At the DFT (PBE) level, fcc aluminum shows an atomic volume of 16 Å³/atom. Experiment gives it a volume of 16.60 Å³/atom (diffraction). At the DFT (PBEsol) level, HgTe (F-43m) shows an atomic volume of 35 Å³/atom. Measurements on it find a volume of 34.01 Å³/atom (diffraction). At the PET-MAD-S 1.6+D3(BJ) (machine-learned potential) level, ordered AlSe0.5S0.5 (P3m1) (P3m1-type order, 33% pairs of dissimilar atoms) shows an energy difference ΔE with respect to the P-6m2 arrangement having 33% dissimilar-atom pairs of 0.398 meV/atom. At the DFT (PBEsol) level, the strontium titanium niobium selenide Sr2TiNbSe6 (P-3m1) shows an E_f of -1.3 eV atom⁻¹. According to PET-OMat-S+D3(BJ) (machine-learned potential), the barium beryllium selenide BaBeSe2 (P3m1) (remark: without LO-TO splitting) has a highest phonon wavenumber at q = 0 (without LO–TO splitting) of 498 cm^-1. At the DFT (PBEsol) level, B1 vanadium carbide shows a density of 5.982 g/cm3, an average nearest-neighbor distance of 2.060 Å, a lattice parameter along the a axis of 4.119 Å and an average distance from the V site to its 6 nearest neighbors of 2.060 Å. Experiment gives it a density of 5.649 g/cm³ (cubic) and a = 4.15 Å (NaCl type). At the rev-vdW-DF2 level, hP12-WB2 (P63/mmc) (remark: doubtful: it includes the strain energy of another functional's geometry) shows an E_f of -0.3 eV atom⁻¹. At the DFT (r2SCAN) level, the ruthenium zirconium nitride RuZrN2 (P-6m2) shows a calculated bandgap energy of 0.0 eV.